Calculated properties

Compound; Space group; System; Method; Remark; Result; experiment
SnHfS₄ (110); Imma; 7.7 Å film; PET-OMAD-S (machine-learned potential); -; specific surface energy 0.46 J/m2; -
ordered Si₀.₅Ge₀.₅; Fmmm; -; GGA-PBE; doubtful; density of states within about 0.4 eV of the Fermi energy 0.350 states/eV per atom; -
ordered TiSi₀.₅Ge₀.₅; Pmn2₁; -; BLYP; -; density of states within about 0.2 eV of the Fermi energy 0.367 states/eV per atom; -
antifluorite Li2Te; Fm-3m; (111) surface, 11.2 Å film; DFT-LDA; doubtful: it includes the strain energy of another functional's geometry; specific surface energy 0.35 J/m2; -
Mo₂W₂NbC₅; P3m1; iron-for-tungsten substitution (FeW) (site 2 of 2), 1 in 8; r2SCAN+rVV10; -; density of states within about 0.4 eV of the Fermi energy 0.269 states/eV per atom; -
WN (101̄0); P6₃/mmc; 4.9 Å film; GGA-PBEsol; -; specific surface energy 1.42 J/m2; -
PbSb2Te4; -; sheet; r2SCAN meta-GGA; -; "a 4.377 Å; nearest-neighbor distance averaged over all atoms 3.095 Å; thickness excluding van der Waals radii 11.21 Å; average distance d_avg from Sb to the 6 nearest atoms 3.104 Å"; -
Ge₄SnC₃; P3m1; neutral germanium vacancy (VGe) (site 4 of 4), 32-atom cell; GGA-PBE; doubtful; density of states within about 0.4 eV of the Fermi energy 0.150 states/eV per atom; -
ordered Sn₀.₇₅Ge₀.₂₅O₂; I4̄2m; -; GGA-PBEsol; -; "calculated density 7.080 g/cm³; nearest-neighbor distance averaged over all atoms 1.940 Å; a 4.958 Å; c 10.62 Å; average distance d_avg from Sn to the 4 nearest atoms 2.073 Å"; -
Ti₂CN; R3̄m; -; r2SCAN meta-GGA; doubtful: it includes the strain energy of another functional's geometry; ΔE_f -1.53 eV/atom; -
rock-salt NaBr; -; -; MACE-MPA-0 (machine-learned potential); -; cell volume per atom 27.6 A^3/atom; volume = 26.65 Å³/atom (305 K, diffraction)
PtBi2; P31m; Ge substituting for Bi (site 2 of 3), 1 in 18; SevenNet-0 (machine-learned potential); -; substitution energy E_sub -0.09 eV; -